As measured, unstrained PtCo (P4/mmm) has a volume of 13.34 Å³/atom (diffraction). Within LDA, fct PtCo (+4.5% isotropic strain within the (001) plane) is found to have a mean atomic volume of 13 Å³ per atom.
BiAs5Se6Te3 (P3m1) was studied in r2SCAN+D3(BJ), where its mean atomic volume equals 25 Å³ per atom.
Within HSE06+D3, C6H12N2PdS4 (No. 2) (-2% isotropic strain within the (100) plane) is found to have a mean atomic volume of 11 Å³ per atom.
Experiment gives Np (Pnma) a volume of 19.22 Å³/atom (diffraction). Np (P4/nmm) was studied in GGA-PBEsol, where its mean atomic volume equals 18 Å³ per atom.